Computed values

| crystal | symmetry | case | method | remark | result | measured |
|---|---|---|---|---|---|---|
| Pt6AgAu5 | I4mm | - | PBEsol | - | energy relative to the composition-weighted average of PtAu and PtAg in their P4/mmm forms -9.604 meV per atom | - |
| tetragonal WSi2 | I4/mmm | (110) surface, 11.4 Å film | r²SCAN | doubtful: it includes the strain energy of another functional's geometry | γ_surf 2.40 J/m^2 | - |
| Nb₂SC MAX phase | - | neutral Nb-site vacancy (V_Nb), 32-atom supercell, referenced to the pure elements | MACE-MPA-0 (machine-learned potential) | - | E_form 2.48 eV | - |
| ordered TaAs₀.₅P₀.₅(010) | Imm2 | d_slab = 6.8 Å | PBEsol | - | electronic DOS in a window of about ±0.2 eV centered on the Fermi energy 0.506 states/eV per atom | - |
| MgO | Fm-3m | - | revPBE+D3(BJ) | - | volume per atom 9.4 Å^3/atom | volume = 9.28 Å³/atom (77 K, diffraction) |
| GePbCSn(112̄0) | R3m | d_slab = 4.1 Å | PBE+D3(BJ) | - | γ_surf 0.70 J/m^2 | - |
| BaSeS₃(100) | P2₁/m | d_slab = 5.4 Å | PBEsol | - | E_vac − E_VBM 5.09 eV | - |
| Sr₂HfRuO₆(100) | I4/m | d_slab = 5.6 Å | PW91 | - | total magnetic moment per atom 0.20 μB per atom | - |
| Al₂NP(112̄0) | R3m | d_slab = 5.2 Å | HSE06+D3(BJ) | - | E_vac − E_VBM 5.73 eV | - |
| Fe₃Pt₂Ni₃ | P4̄m2 | Ga atom occupying a Fe lattice site (Ga_Fe) (next to 4 Fe, 4 Ni and 4 Pt), doped with 16.7% gallium | PBEsol | - | electronic DOS in a window of about ±0.4 eV centered on the Fermi energy 0.910 states/eV per atom; near-E_F spin polarization -49.06 %; cell spin magnetic moment 19.45 Bohr magnetons; maximum local spin moment 2.874 Bohr magnetons | - |
| LaMnAs(100) | P4/nmm | d_slab = 10.0 Å | r²SCAN+rVV10 | doubtful: it includes the strain energy of another functional's geometry | γ_surf 1.03 J/m^2 | - |
| α-zirconium | P6₃/mmc | neutral vacancy (V_Zr), 36-atom supercell, referenced to the pure elements | PET-MAD-S 1.6 (machine-learned potential) | - | E_form 2.14 eV | Zr (β (bcc), Im-3m): vacancy formation energy = 1.75 eV |
| NbMoCr2N2 | P4mm | - | PBE | - | electronic DOS in a window of about ±0.2 eV centered on the Fermi energy 0.428 states/eV per atom; Voigt–Reuss–Hill shear modulus 148.9 GPa; modulus of elasticity (Hill average) 381.5 GPa; stiffness matrix element C11 521.0 GPa; stiffness matrix element C12 264.8 GPa; stiffness matrix element C13 136.4 GPa | - |
| BeOs₂Si | - | (110) surface slab, about 8 Å thick, orientation given in the ordered crystal's axes, with germanium in place of the outermost beryllium | PBE | - | electronic DOS in a window of about ±0.2 eV centered on the Fermi energy 0.554 states/eV per atom | - |
| cadmium tin arsenide | R3̄m | In atom occupying a Sn lattice site (In_Sn), 1 out of 7 | r²SCAN | doubtful: it includes the strain energy of another functional's geometry | energy of substitution -0.05 eV | - |
| Tl3InGa2C3 | P-62m | - | PBEsol | - | electronic DOS in a window of about ±0.2 eV centered on the Fermi energy 0.251 states/eV per atom | - |